Simulation summary

monoclinic KTlIn2Cl4 (potassium thallium indium chloride) [P2/m, #10], in the RbTlIn2Cl4 lattice | GW (G₀W₀@HSE06) | calculated min. direct gap 3.731 eV
orthorhombic TiMoRuPt intermetallic [Ama2, #40] | r2SCAN+SOC | mean atomic volume 15.1 Å³ per atom
rhombohedral MoRu4Co intermetallic [R3, #146], (0001) in-plane biaxial strain of +0.8% | PET-OMat-S (machine-learned potential) | mean atomic volume 13.7 Å³ per atom
Ti5VC6 [P-3m1] | rVV10 (remark: doubtful: it includes the strain energy of another functional's geometry) | heat of formation -0.78 eV/atom
cubic Fe3Rh intermetallic [Pm-3m, #221] | hybrid DFT (HSE06) (remark: not the ground state) | magnetization M 2.64 μB per atom [experiment: Fe0.75Rh0.25 (alloy): saturation moment per atom = 2.39 μB (0 K)]
Cs3AgTe [P63/m] | SevenNet-0 (machine-learned potential) | heat of formation -0.68 eV/atom
argutite (GeO2), ε_[001] = +1%, uniaxial | DFT (PBEsol) | total energy per atom referenced to zero strain 1.174 meV/atom | uniaxial stress (tension positive) 3.977 GPa
tetragonal LaFeC (lanthanum iron carbide) [P4/nmm, #129] | hybrid DFT (HSE06) | calculated band gap 0.00 eV
tetragonal NbFr2SeI5 [I4mm, #107] | DFT (r2SCAN) | heat of formation -1.28 eV/atom
orthorhombic WAl2 intermetallic [Cmcm, #63] | DFT (r2SCAN) | D_calc 8.775 g cm⁻³ | mean nearest-neighbour distance 2.618 angstrom | unit-cell edge length a 3.709 angstrom | b 13.19 angstrom | lattice parameter c 3.679 angstrom | average W-site bond length (12 nearest neighbors) 2.793 angstrom
orthorhombic Hf3Ru intermetallic [Immm, #71] | DFT (PBEsol) (remark: without LO-TO splitting) | maximum zone-center phonon frequency (no LO-TO splitting) 189 cm-1
tetragonal NiIn6 intermetallic [P4/mmm, #123] | DFT (PBEsol) | lowest ω_opt(Γ) (< 0 if imaginary) 14.93 cm-1
monoclinic La6N2O2SeS3 [Cm, #8] | DFT (r2SCAN) | mean S–neighbor distance (6 nearest neighbors) 3.117 angstrom | mean Se–neighbor distance (6 nearest neighbors) 3.099 angstrom
orthorhombic CdCu2SiSe4 [Pmn21, #31], ε_[100] = +1%, uniaxial | DFT (r2SCAN) | mean atomic volume 22.5 Å³ per atom
cubic Cs2NaGaH6 (cesium sodium gallium hydride) [Fm-3m, #225], in the Cs2NaInH6 lattice | DFT (PBEsol) (remark: without LO-TO splitting) | maximum zone-center phonon frequency (no LO-TO splitting) 1306 cm-1
rhombohedral TeO3 [R-3c, #167] | DFT (r2SCAN) | mean atomic volume 11.5 Å³ per atom [experiment: volume = 11.35 Å³/atom (diffraction)]
tetragonal MgGeN2 [I-42d, #122], at 9 gigapascals | DFT (PBEsol) | mean atomic volume 11.2 Å³ per atom
orthorhombic ordered GaBr0.5Cl0.5 [Amm2, #38] | HSE06+D3(BJ) (remark: doubtful: it relaxed to a cell whose proportions differ from the given one's by over 8%) | enthalpy of mixing ΔH_mix from the Cmcm end members GaCl and GaBr 2.704 meV/atom
trigonal TlYGeBr6 [P312, #149] | DFT (LDA) | hole effective mass (harmonic mean over directions) 1.455 m₀ | shear modulus (VRH average) 6.28 GPa | VRH Young's modulus 17.27 GPa | second-order elastic constant C11 40.00 GPa | second-order elastic constant C12 26.34 GPa
monoclinic AlLaSeS [Pm, #6], (001) in-plane biaxial strain of +0.8% | hybrid DFT (HSE06) | unit-cell edge length a 4.265 angstrom | b 4.132 angstrom | lattice parameter c 5.744 angstrom | D_calc 4.816 g cm⁻³ | mean nearest-neighbour distance 2.591 angstrom | minimum first-shell coordination distance d_min of La 3.057 angstrom
Hf5W [P4/mmm] | hybrid DFT (HSE06) | incompressibility 111 GPa
monoclinic Al3PAsSb [Cm, #8] | PET-OMat-S (machine-learned potential) (remark: without LO-TO splitting) | maximum zone-center phonon frequency (no LO-TO splitting) 403 cm-1
monoclinic CsO3Cl [P21/m, #11] | DFT (PBEsol) (remark: without LO-TO splitting) | maximum zone-center phonon frequency (no LO-TO splitting) 928 cm-1
K2AlH5 [P4/mmm] | HLE16 | effective mass of electrons 0.56 m₀